We ran PBE on RuIrSi4 (space group P4/mmm) (+2% biaxial strain in the (110) plane) and found that its theoretical bandgap energy is 0.00 eV. We ran LDA on Ni2AgCu3 (space group Pm) (+1.2% biaxial strain in the (001) plane) and found that its theoretical bandgap energy is 0.00 eV. We ran r2SCAN on MgHg3ZnTe5 (space group Imm2) (-0.75% biaxial strain in the (100) plane) and found that its theoretical bandgap energy is 0.53 eV. When ScInYGaN4 (space group P2/m) (-0.8% uniaxial strain along [100]) is calculated with LDA (VWN), the theoretical bandgap energy is 0.20 eV. We ran PBE0@PBE on Al5GaAs4Sb2 (space group P1) (+1% biaxial strain in the (100) plane) and found that its theoretical bandgap energy is 2.12 eV. When InAl5As2Sb4 (space group P3m1) is calculated with AM05, the theoretical bandgap energy is 0.31 eV. We ran HSE06@PBE on TeSO6 (space group R-3) (at 3 GPa) and found that its theoretical bandgap energy is 2.94 eV. When ZrTaTi2Ge2Si6 (space group C2) is calculated with AM05, the theoretical bandgap energy is 0.00 eV. When PdNiV (space group P4/nmm) is calculated with PBE, the theoretical bandgap energy is 0.00 eV. When Cu4Mg4AsP3 (space group P-43m) is calculated with HSEsol, the theoretical bandgap energy is 1.21 eV. We ran PBE on PbCdTe2 (space group R-3m) (+1% biaxial strain in the (0001) plane) and found that its theoretical bandgap energy is 0.00 eV. We ran PBE0@PBE on In3GaP4 (space group P-43m) (-2% uniaxial strain along [111]) and found that its theoretical bandgap energy is 2.25 eV. Experimentally, In0.75Ga0.25P (P63mc) has a band gap of 1.6 eV (nanostructure, 10 K, photoluminescence assigned to band-to-band emission).